Computed values

LiCaBr3 [Pm-3m] was studied in LDA, where its direction-averaged hole mass mh (harmonic mean) equals 1.386 m_0.
Within r²SCAN, Ti3VSi8 [Cm] is found to have a V/N of 13.8 A^3/atom.
Within PW91, InGaAsN [R3m, No. 160] (remark: doubtful) is found to have an average Fermi velocity of 3.521 10⁵ m/s.
Within PBEsol, Pb6O [P-31c, No. 163] is found to have a cell length a of 6.066 Å, a length of lattice vector c of 11.62 Å, a ρ_calc of 11.29 g cm⁻³, a mean nearest-neighbour distance of 2.534 Å, a smallest first-neighbour distance of oxygen of 2.534 Å and a maximum distance from O to its first-shell neighbors of 2.534 Å.
Within PET-MAD-S 1.6 (machine-learned potential), NbTaN2 [P3m1, No. 156] is found to have a C44 of 43.76 GPa, a polycrystalline Poisson's ratio ν (Hill average) of 0.380, a vL (polycrystal) of 5.775 km s⁻¹, a transverse elastic wave velocity in the polycrystal of 2.539 km s⁻¹ and a θD^el of 363.4 K.
Within rev-vdW-DF2, PbZnO2 [P4mm, No. 99] (uniaxial strain ∥ [100]: -3%, transverse dimensions constant) is found to have an effective mass of electrons of 0.59 m_0.
A 2D sheet of InCuTe2 was studied in SCAN, where its ionization potential (IP) equals 4.80 eV.
pyrite-type SnO2 was studied in PBE, where its calculated E_gap equals 0.69 eV. In experiments on SnO2 (P42/mnm), the band gap is 3.62 eV (300 K).
SiSn [Fm-3m, No. 225] was studied in PET-MAD-S 1.6 (machine-learned potential), where its V/N equals 22.6 A^3/atom.
Al2GaInP4 [P3m1, No. 156] (P3m1 chemical order, 30% hetero-pairs) was studied in MACE-MPA-0 (machine-learned potential), where its V/N equals 22.2 A^3/atom.
BaAu5 [P6/mmm] was studied in vdW-DF2, where its V/N equals 25.7 A^3/atom. In the lab, BaAu5 (P6/mmm) shows a volume of 21.23 Å³/atom (diffraction).
Ni4Co2FeMn [Pmm2, No. 25] (+1% (010) biaxial strain, out-of-plane dimension fixed) was studied in PBE, where its mean nearest-neighbour distance equals 2.505 Å, its smallest first-neighbour distance of iron equals 2.478 Å and its maximum distance from Fe to its first-shell neighbors equals 2.529 Å.
SnZn2GeO6 [R3, No. 146] (ε_biax = +0.75% in the (0001) plane) was studied in HSE06@PBE, where its calculated direct band gap equals 3.733 eV.
Cd2SeTe [R3m, No. 160] (ε_biax = +3% in the (0001) plane) was studied in SevenNet-l3i5 (machine-learned potential), where its V/N equals 34.3 A^3/atom.
WTi [Pm-3m, No. 221] was studied in EAM (force field), where its energy relative to the R3 phase equals 10.25 meV/atom.
Zn2SeTe [P3m1] was studied in PBE, where its ρ_calc equals 5.285 g cm⁻³, its mean nearest-neighbour distance equals 2.533 Å, its cell length a equals 4.208 Å, its length of lattice vector c equals 6.911 Å and its mean bond length between the Zn site and its 4 nearest neighbours equals 2.584 Å.